First-principles data

Compound & Space group & Case & Theory & net spin moment [μB per atom] & experiment \\
\hline
Ho1 In3 & No. 221 & (111) facet, 5.3 Å thick film & DFT-PBEsol & 0.9 & - \\
Cu2 Si2 U1 & No. 139 & - & PBEsol+SOC & 0.4 & saturation moment per atom = 0.35 μB (single crystal, 2 K, magnetisation) \\
Fe1 Pt5 & No. 123 & (110) facet, 7.7 Å thick film & DFT-PBEsol & 0.6 & - \\
half-Heusler MnIrSn & - & - & DFT-HSE06 & 1.4 & - \\